First-principles data

hexagonal YGaSn intermetallic [P6̄2m] / LDA / computed energy gap 0.0 eV
CdHgSeTe [R3m], +3% biaxial strain in the (0001) plane, other dimensions held / HSE06+D3(BJ) / computed energy gap 0.2 eV
PtNi2Si6 [P-3m1] / SCAN / computed energy gap 0.0 eV
GeBi2Sb2S7 [P-3m1] / HSE06@PBE / computed energy gap 0.9 eV
wurtzite aluminium arsenide / GW (G0W0@PBE) / computed energy gap 2.3 eV [experiment: AlAs (zincblende, F-43m): band gap = 2.15 eV (298 K)]
ordered Ge₀.₅Sn₀.₅S₂, 2D sheet, on the lattice of GeSnSe4 / PBE / computed energy gap 1.0 eV
6H-carborundum [P6₃mc] / HSE06@PBE / computed energy gap 2.9 eV [experiment: band gap = 2.86 eV (6H, 300 K)]
hexagonal Ti₆ZnSn intermetallic [P6̄m2], +1% biaxial strain in the (11-20) plane / HSE06 / computed energy gap 0.0 eV
c-boron monoarsenide, +1.12% shear strain between [001] and [110] / PBE0@PBE / computed energy gap 2.4 eV [experiment: unstrained BAs (zincblende, F-43m): band gap = 1.82 eV]
cubic perovskite lead metastannate [Pm3̄m] / LDA / computed energy gap 0.6 eV [experiment: PbSnO3 (Fd-3m): band gap = 2.8 eV (powder, UV-vis diffuse reflectance)]
Sr2PbSnO6 [C2/m], +4.5% biaxial strain in the (001) plane, other dimensions held / optB88-vdW / computed energy gap 0.4 eV
hexagonal ordered AlSe₀.₅S₀.₅ [P6̄m2], on the lattice of Ga2SeS / HSE06@PBE / computed energy gap 1.8 eV